Computed values

Au2PdCoFe4 (I4/mmm) by PBEsol => magnetic moment 1.63 μB/atom
BiCoO3 (Pm-3m) by AM05 => magnetic moment 0.30 μB/atom
FeYC2 (Amm2) by PBEsol+SOC => calculated band gap 0.00 eV
LiRb2AsF6 (Fm-3m), -1.2% uniaxial strain parallel to [001] by PET-OMat-S+D3(BJ) (machine-learned potential) => volume 14.9 Å³/atom
sodium chloride (NaCl) (R3m) by PBEsol => calculated band gap 4.79 eV [lab value: NaCl (Fm-3m): band gap 8.5 eV]
GaIn3N2Sb2 (Pm), +2.4% uniaxial strain along [001] by r2SCAN => lattice constant a 5.787 Å, lattice constant b 3.251 Å, lattice constant c 9.181 Å, density 6.595 g/cm³, mean distance to the nearest neighbour 2.269 Å, shortest distance from Ga to its first shell of neighbours 1.958 Å
ScNbNi4Al2 (P-6m2) by RPA@r2SCAN => formation energy -0.49 eV/atom
HfZrSiO6 (P3m1) by PBEsol => electron effective mass 1.38 m_e
InNi4 (Imma) by r2SCAN+rVV10 => volume 12.2 Å³/atom
Al2Se3S2 (Cm), using the Ga2Se3S2 cell parameters by PET-OMAD-S (machine-learned potential) => bulk modulus 26 GPa
Hf3RhCo2Al3 (P-62m) by r2SCAN-L => density of states within about 0.2 eV of the Fermi level 0.622 states/eV per atom
Co2Gd2B3C (P1) by HSE06 => volume 13.6 Å³/atom
C6H4BCl3N2Se (C2/m), external pressure of 3 GPa by rVV10 => calculated band gap 1.20 eV
Ge3S2Te4 (P3m1), at 1 GPa by LDA => density of states within about 0.2 eV of the Fermi level 0.615 states/eV per atom
B20 chromium monogermanide (P2_13) by TASK => magnetic moment 1.00 μB/atom
SnTi3 (Pm-3m), under biaxial strain of -0.8% in the (001) plane by HSE06 (remark: doubtful: the average over energy may be far from the value at the Fermi level itself, and can even change the other way) => density of states within about 0.2 eV of the Fermi level 0.803 states/eV per atom